DFT results

## EuCdGeS₄ (space group Ama2, orthorhombic)
r²SCAN0 results
theoretical least direct gap: 3.32 eV
experiment: band gap 2.5 eV (orthorhombic)

## Tl-2212 (Tl-2212)
HSE06+D3 results
theoretical least direct gap: 1.74 eV

## AsSeI (space group P2₁/c, monoclinic)
r²SCAN0 results
theoretical least direct gap: 3.40 eV

## Cs2AgSbCl6 double perovskite (space group Fm-3m), on the r2SCAN+rVV10 structure
HSE06 with spin-orbit coupling results
theoretical least direct gap: 3.16 eV

## Sr₂CdGe₂OS₆ (space group P4̄2₁m, tetragonal)
HSE results
theoretical least direct gap: 3.65 eV
experiment: band gap 2.95 eV (tetragonal)

## SnP2S6 (space group R3), on the r2SCAN+rVV10 structure
G0W0 from HSE06 results
theoretical least direct gap: 2.94 eV

## ZnAs2 (space group P21/c)
GGA-PBE results
theoretical least direct gap: 0.24 eV
experiment: band gap 0.9 eV (298 K)

## cotunnite (PbCl2) (space group Pnma), on the r2SCAN+rVV10 structure
LAK results
theoretical least direct gap: 4.69 eV
experiment: band gap 4.86 eV (probably a direct gap, at an unstated temperature, from optical spectra, on microcrystals embedded in NaCl)